A15 Ti3Sb by PBE -> volume 18 Å³/atom [lab value: volume 17.76 Å³/atom (diffraction)]